Simulation summary

Compound; Symmetry; Case; Functional; Remark; Result; measured
huanzalaite (WMgO₄); -; tungsten-site cadmium, 1 of 4 replaced; r2SCAN+rVV10; -; "computed largest eigenvalue gap in the neighborhood of the Fermi level 2.427 eV; computed electronic gap between occupied and empty levels 0.356 eV"; undoped WMgO4 (wolframite, monoclinic, P2/c): band gap = 4.06 eV
InAgTe₂; I4̄2d; -; DD-r2SCANH; -; "computed largest eigenvalue gap in the neighborhood of the Fermi level 1.153 eV; computed electronic gap between occupied and empty levels 1.153 eV"; band gap = 0.95 eV (300 K, thermal gap)
In₆SSe₈; Cm; -; HISS; -; "computed largest eigenvalue gap in the neighborhood of the Fermi level 1.456 eV; computed electronic gap between occupied and empty levels 1.456 eV"; -
Ga₂MnO₄; I4̄; -; LDA+U; -; "computed largest eigenvalue gap in the neighborhood of the Fermi level 1.517 eV; computed electronic gap between occupied and empty levels 1.517 eV"; -
brownmillerite In₂Ba₂O₅; -; -; LMBJ; -; "computed largest eigenvalue gap in the neighborhood of the Fermi level 2.881 eV; computed electronic gap between occupied and empty levels 2.881 eV"; optical gap = 2.94 eV (at an unstated temperature, by diffuse reflectance spectroscopy, on a polycrystal)
CdAg₂GeS₄; Pna2₁; cadmium-site zinc, 1 of 4 replaced; HSE; -; "computed largest eigenvalue gap in the neighborhood of the Fermi level 2.073 eV; computed electronic gap between occupied and empty levels 2.073 eV"; undoped CdAg2GeS4 (orthorhombic, Pna2_1, Pna21): band gap = 2.32 eV
Ga3AsSb2; Pmm2; neutral As interstitial, 24-atom cell; HSE; -; "computed largest eigenvalue gap in the neighborhood of the Fermi level 0.224 eV; computed electronic gap between occupied and empty levels 0.000 eV"; -
Hf₅SSe₉; P3m1; neutral copper interstitial, 60-atom supercell; TM; -; "computed largest eigenvalue gap in the neighborhood of the Fermi level 0.372 eV; computed electronic gap between occupied and empty levels 0.000 eV"; -
MnHgF₆; R3̄; neutral mercury vacancy, 32-atom supercell; r²SCAN; -; "computed largest eigenvalue gap in the neighborhood of the Fermi level 2.246 eV; computed electronic gap between occupied and empty levels 0.000 eV"; -
Al₇GaN₈; Fmm2; neutral aluminum vacancy (site 3 of 4), 48-atom supercell; TASK; doubtful: the moment doesn't fit the electron count, so bands are partly filled on this k-mesh; "computed largest eigenvalue gap in the neighborhood of the Fermi level 4.423 eV; computed electronic gap between occupied and empty levels 0.000 eV"; -
AlGa₂In₃As₆; Pmm2; neutral gallium vacancy, 24-atom supercell; r²SCAN; -; "computed largest eigenvalue gap in the neighborhood of the Fermi level 0.356 eV; computed electronic gap between occupied and empty levels 0.000 eV"; -
Al₃GaInSb₅; P1; -; LDA; -; "computed largest eigenvalue gap in the neighborhood of the Fermi level 0.591 eV; computed electronic gap between occupied and empty levels 0.591 eV"; -
Cd₃SbBr₃; Pm; cadmium-site gallium (site 1 of 3), 1 of 12 replaced; HSE; -; "computed largest eigenvalue gap in the neighborhood of the Fermi level 1.079 eV; computed electronic gap between occupied and empty levels 0.000 eV"; -
Zn₃Si₃WO₁₂; R3; zinc-site mercury, 1 of 6 replaced; r²SCAN; -; "computed largest eigenvalue gap in the neighborhood of the Fermi level 3.429 eV; computed electronic gap between occupied and empty levels 3.429 eV"; -
wurtzite ZnSe; P6₃mc; zinc-site zirconium, 1 of 24 replaced; revPBE0; -; "computed largest eigenvalue gap in the neighborhood of the Fermi level 2.097 eV; computed electronic gap between occupied and empty levels 0.948 eV; maximum site-projected spin moment 1.202 μB"; undoped ZnSe (wurtzite, P63mc): band gap = 2.8 eV
Ga₃InSe₄; Pmm2; neutral selenium vacancy (site 1 of 4), 32-atom supercell; HSEsol; -; "computed largest eigenvalue gap in the neighborhood of the Fermi level 0.998 eV; computed electronic gap between occupied and empty levels 0.998 eV"; -
InSiTe3; -; sheet; HSEsol; -; "computed largest eigenvalue gap in the neighborhood of the Fermi level 1.448 eV; computed electronic gap between occupied and empty levels 1.448 eV"; -
As₂S₅; C2/c; sulfur-site iodine (site 2 of 3), 1 of 20 replaced; HSE06+D3(BJ); -; "computed largest eigenvalue gap in the neighborhood of the Fermi level 1.257 eV; computed electronic gap between occupied and empty levels 0.600 eV; total magnetization of the cell 1 μB; maximum site-projected spin moment 0.170 μB"; undoped As2S5 (amorphous): optical gap = 2.2 eV (optical absorption edge)
Sc₂Sr₂BaO₆; I4/mmm; strontium-site magnesium, 1 of 6 replaced; HSE; -; "computed largest eigenvalue gap in the neighborhood of the Fermi level 3.449 eV; computed electronic gap between occupied and empty levels 3.449 eV"; -
zircon-type HfSiO₄; -; -; LDA; -; "computed largest eigenvalue gap in the neighborhood of the Fermi level 5.085 eV; computed electronic gap between occupied and empty levels 5.085 eV"; HfSiO4 (amorphous): band gap = 6.0 eV
MgC₂O₄; P2₁/c; magnesium-site lithium, 1 of 4 replaced; DD-r2SCANH; doubtful; computed largest eigenvalue gap in the neighborhood of the Fermi level 4.191 eV; -
CuBa₂O₂F; R3̄m; copper-site magnesium, 1 of 7 replaced; HISS; -; "computed largest eigenvalue gap in the neighborhood of the Fermi level 3.091 eV; computed electronic gap between occupied and empty levels 0.710 eV; total magnetization of the cell 1 μB; maximum site-projected spin moment 0.045 μB"; -
orthorhombic HfCaO₃; -; oxygen-site sulfur (next to 2 Ca and 2 Hf), 1 of 24 replaced; HISS; -; "computed largest eigenvalue gap in the neighborhood of the Fermi level 6.014 eV; computed electronic gap between occupied and empty levels 6.014 eV"; -
Cd₆S₅Se; P2/m; neutral hydrogen interstitial, 48-atom supercell; HSE; -; "computed largest eigenvalue gap in the neighborhood of the Fermi level 0.813 eV; computed electronic gap between occupied and empty levels 0.000 eV"; -
La2GeBr2; P-3m1; neutral Br-on-La antisite, 35-atom cell; HSEsol; -; "computed largest eigenvalue gap in the neighborhood of the Fermi level 0.482 eV; computed electronic gap between occupied and empty levels 0.482 eV"; -
ZnHgSeTe; R3m; mercury-site copper (next to 3 Se and 1 Te), 1 of 8 replaced; HSE; -; "computed largest eigenvalue gap in the neighborhood of the Fermi level 0.666 eV; computed electronic gap between occupied and empty levels 0.000 eV"; -
SnGe₅Te₆; Cm; germanium-site indium (site 4 of 5), 1 of 15 replaced; r2SCAN+rVV10; -; "computed largest eigenvalue gap in the neighborhood of the Fermi level 0.295 eV; computed electronic gap between occupied and empty levels 0.000 eV"; -
Zn₄Be₂SeTe₅; Cm; neutral selenium-on-tellurium antisite defect (site 2 of 5), 36-atom supercell; mBEEF; -; "computed largest eigenvalue gap in the neighborhood of the Fermi level 2.022 eV; computed electronic gap between occupied and empty levels 2.022 eV"; -
alpha-PbO2-type SnO₂; Pbcn; tin-site silver, 1 of 8 replaced; GW (G0W0 from r2SCAN); -; "computed largest eigenvalue gap in the neighborhood of the Fermi level 1.353 eV; computed electronic gap between occupied and empty levels 1.353 eV"; SnO2 (Pbcn): band gap = 3.74 eV (film, optical transmission)
MoBr₄; C2/m; neutral bromine vacancy (site 2 of 3), 30-atom supercell; HSE; -; "computed largest eigenvalue gap in the neighborhood of the Fermi level 0.297 eV; computed electronic gap between occupied and empty levels 0.297 eV; total magnetization of the cell 7 μB; maximum site-projected spin moment 1.155 μB"; -
SnTlCl₃; P1̄; neutral tin interstitial, 30-atom supercell; HSE; -; "computed largest eigenvalue gap in the neighborhood of the Fermi level 1.703 eV; computed electronic gap between occupied and empty levels 1.703 eV"; -
ringwoodite (Mg₂SiO₄); -; -; HSE; -; "computed largest eigenvalue gap in the neighborhood of the Fermi level 6.995 eV; computed electronic gap between occupied and empty levels 6.995 eV"; Mg2SiO4 (forsterite, Pnma): band gap = 7.8 eV